Simulation summary

Experimentally, LaI3 (Cmcm) has a band gap of 3.3 eV. G0W0 with spin-orbit coupling gives rhombohedral lanthanum(III) iodide [R3̄c, #167] a theoretical band gap of 4.38 eV.
HSE06 gives Y6IrO12 [R-3] a theoretical band gap of 2.20 eV.
r²SCAN gives Dy6TeO12 [R-3] (remark: 4f levels left out) a theoretical band gap of 3.53 eV.
HSE06 predicts that cubic CePd₆O₈ [Pm3̄, #200] has a theoretical band gap of 0.53 eV.
HSE06 predicts that Ag3Sn5P6 [I-43m] has a theoretical band gap of 1.00 eV.
r²SCAN predicts that trigonal Pb₂GeO₆ [P321, #150] has a theoretical band gap of 0.00 eV.
HSE06 predicts that triclinic WRe₂Te₄ [P1̄, #2] has a theoretical band gap of 1.02 eV.
r²SCANh gives GaSiCN [R3m] a theoretical band gap of 3.16 eV.
HSE06 gives orthorhombic BaNbVO₆ [Pmc2₁, #26] a theoretical band gap of 3.01 eV.
rev-vdW-DF2 gives hexagonal Sn₃TaSe₂ [P6₃/mmc, #194] a theoretical band gap of 0.00 eV.
revTPSS gives trigonal Sc₂TaC₂N [P3̄m1, #164] a theoretical band gap of 0.00 eV.
r²SCAN0 gives K2Hf3O6(O2) [P21/m] a theoretical band gap of 6.48 eV.